{"compound": "PbSnSSe", "space_group": "P3m1", "system": "(11-20) surface, 8.2 Å film", "method": "r²SCAN", "ionisation energy [eV]": 4.59}
{"compound": "orthorhombic iron(III) antimonate (FeSbO₄)", "space_group": "No. 22", "system": "neutral interstitial iron, 36-atom supercell, elemental reference states", "method": "r²SCAN", "E_form [eV]": 1.09}
{"compound": "rutile magnesium fluoride(0 0 1)", "space_group": "No. 136", "system": "9.3 Å thick", "method": "PBE0@PBE", "calculated minimum direct band gap [eV]": 9.011, "observed": "bulk MgF2 (P42/mnm): band gap 12.4 eV (reflectance)"}
{"compound": "KO₃Cl phase II(112̄0)", "space_group": "No. 160", "system": "11.4 Å thick", "method": "GGA-PBEsol", "electron affinity (EA) [eV]": 1.28}
{"compound": "tetragonal BiCaS₂F", "space_group": "No. 129", "system": "atomically thin sheet, thickness of 2 layers", "method": "PBEsol+D3(BJ)", "electron affinity (EA) [eV]": 4.54}
{"compound": "dhcp aluminum", "system": "neutral lattice vacancy (site 2 of 2), 48-atom supercell", "method": "GGA-PBEsol", "remark": "doubtful", "density of electronic states g(E) within roughly 0.4 eV on either side of the Fermi level [states/eV per atom]": 0.429}
{"compound": "EuPbTe2", "space_group": "R-3m", "method": "GGA-PBE", "unit-cell edge length a [Å]": 4.647, "unit-cell edge length c [Å]": 22.86}
{"compound": "cubic CoCs₃F₆", "space_group": "No. 225", "method": "GGA-PBE", "remark": "not the ground state", "maximum local spin moment [μ_B]": 3.003}
{"compound": "monoclinic WTiBi₂O₈", "space_group": "No. 5", "system": "nitrogen dopant on an oxygen site (site 4 of 4), x_N = 6.25%", "method": "vdW-DF", "calculated largest energy gap near the Fermi level [eV]": 1.067, "calculated E_gap (HOMO-LUMO) [eV]": 0.945}
{"compound": "tetragonal ordered Hf₀.₂₅Zr₀.₇₅O₂", "space_group": "No. 121", "system": "neutral interstitial zirconium, 24-atom supercell, elemental reference states", "method": "GGA-PBE", "remark": "doubtful: the reference from which the result counts may be unsound", "E_form [eV]": 3.07}
{"compound": "Y2MgSe4", "space_group": "Fd-3m", "method": "PET-OMAD-S (machine-learned potential)", "G_H [GPa]": 18.70, "Young's modulus E in the Hill approximation [GPa]": 50.19, "elastic stiffness constant C11 [GPa]": 68.46, "elastic stiffness constant C12 [GPa]": 45.22, "elastic stiffness constant C44 [GPa]": 25.73, "Poisson's ratio (Voigt–Reuss–Hill average)": 0.342}
{"compound": "rhombohedral SnPbSeTe", "space_group": "No. 160", "method": "PET-MAD-S 1.6 (machine-learned potential)", "average volume per atom [Å³/atom]": 31.3}